First-principles data

formula	symmetry	system	theory	remark	result	lab value
Ba2InGaO4F2	I4/mmm	-	r²SCAN	-	volume 14.1 Å3/atom	-
KSbO2	R-3m	-	RPBE	doubtful: the gap is so narrow that the bands may be inverted	effective mass of electrons 0.36 m_e	-
cesium bismuth tantalum chloride (Cs4BiTaCl12)	P-3m1	-	HSE06	-	theoretical VBM–CBM gap 2.28 eV	-
Ga7N2P3As2	Imm2	-	GFN1-xTB (tight binding)	-	K_0 70 GPa	-
PbO	-	sheet, +0.5% biaxial strain in its plane	PBEsol	-	softest optical mode frequency at q = 0 (negative if unstable) 79.14 cm⁻¹	-
CuSbS2O8	Pm	-	PBEsol	-	density 4.034 g/cc; avg. NN distance r_NN 1.582 Å; a-axis length 4.763 Å; length of lattice vector b 6.646 Å; lattice parameter c 4.962 Å; β (conventional cell) 98.50 degrees	-
indium gallium aluminum oxide (InGa2AlO6)	R3	-	LDA	-	a-axis length 5.027 Å; lattice parameter c 13.46 Å; density 6.383 g/cc; avg. NN distance r_NN 1.917 Å	-
2H-GaSb	-	at a pressure of 2 GPa	GW (G0W0 from PBEsol)	-	theoretical VBM–CBM gap 0.67 eV	GaSb (P63mc): band gap 0.84 eV (nanostructure, monochromated valence EELS onset)
intermetallic CoNi3Al4	P4/mmm	+1.5% equibiaxial strain in (001), other strain components zero	PBEsol	-	avg. NN distance r_NN 2.493 Å; shortest Co–neighbor distance in the first coordination shell 2.490 Å; maximum first-shell bond length around cobalt 2.490 Å	-
Sn3S5Se	P3m1	-	PET-OMAD-S+D3(BJ) (machine-learned potential)	-	softest optical mode frequency at q = 0 (negative if unstable) 31.26 cm⁻¹	-
NiPSe3	C2/m	in the unit cell of NiPS3	PBE	-	density of states within about 0.2 eV of the Fermi energy 0.173 states/eV per atom; largest local magnetic moment (spin contribution) 0.911 Bohr magnetons	-
ZnSiO3	Imm2	under uniaxial strain of +2.4% in the [100] direction	rigid-ion Morse (force field)	-	E(ε) − E(0) 4.300 meV atom⁻¹; axial stress under uniaxial loading (tensile positive) 6.147 GPa	-
MoReS2Se2	-	atomically thin sheet, in-plane uniaxial ε = +3%, ⊥ shortest lattice translation	rSCAN	doubtful	work function Φ 5.01 eV	-
niobium oxide (Nb2O5)	Pmmn	-	PBEsol	-	arithmetic mean of the Voigt and Reuss shear moduli 54.30 GPa; VRH Young's modulus 146.6 GPa; Poisson's ratio (Voigt–Reuss–Hill average) 0.350; isotropic aggregate V_P 7.208 km s⁻¹; transverse elastic wave velocity in the polycrystal 3.460 km s⁻¹	Nb2O5 (P2/m): shear modulus 58.5 GPa (polycrystal, 295 K, sonic resonance), Poisson's ratio 0.32 (polycrystal, 295 K, sonic resonance); Nb2O5 (phase not stated): Young's modulus 150 GPa (ceramic, 293 K, hot pressed, approximate)
SiC	P3m1	-	GW (G0W0 from PBE)	-	theoretical direct band gap 3.814 eV	SiC (3C, F-43m): smallest direct gap 6.0 eV (298 K)
SrCaNCl	R3m	biaxial ε_∥ = +1.2%, (0001) plane	PBE	-	theoretical VBM–CBM gap 2.17 eV	-
palladium copper antimonide (Pd2CuSb)	P-6m2	-	PET-MAD-S 1.6 (machine-learned potential)	-	softest optical mode frequency at q = 0 (negative if unstable) 119.5 cm⁻¹	-
intermetallic Fe2Co5Ni3	P3m1	-	SevenNet-0 (machine-learned potential)	-	elastic stiffness constant C44 38.46 GPa; Poisson's ratio (Voigt–Reuss–Hill average) 0.330; isotropic aggregate V_P 5.336 km s⁻¹; transverse elastic wave velocity in the polycrystal 2.688 km s⁻¹; Debye temperature from elastic wave velocities 409.7 K	-
La5In3	P63/mcm	-	PBE+D3(BJ)	doubtful: it relaxed to a cell whose proportions differ from the given one's by over 8%; without LO-TO splitting	highest optical phonon frequency at Γ 126 cm⁻¹	-
Cd4Hg2STe5	P3m1	+2% uniaxial strain along [0001]	Stillinger-Weber (force field)	-	volume 32.5 Å3/atom	-
FeB-type YNi	-	at a pressure of 5 GPa	PBEsol	-	a-axis length 6.798 Å; length of lattice vector b 4.096 Å; lattice parameter c 5.251 Å; density 6.704 g/cc; avg. NN distance r_NN 2.638 Å; shortest Y–neighbor distance in the first coordination shell 2.776 Å	YNi (Pnma): a = 7.12 Å (single crystal, single-crystal rotation and Weissenberg X-ray photographs, on the paper's own axes)
gallium aluminum phosphide (Ga2Al3P5)	Imm2	-	RPBE	-	theoretical VBM–CBM gap 1.70 eV	-
cubic perovskite SrMnO3	-	at a pressure of 4.5 GPa	PBEsol	-	volume 10.6 Å3/atom	SrMnO3 (P63/mmc) at ambient pressure: volume 11.64 Å³/atom (diffraction)
Cd2TeSe	P-4m2	-4.5% equibiaxial strain in (001), other strain components zero	PBE	-	softest optical mode frequency at q = 0 (negative if unstable) 22.62 cm⁻¹	-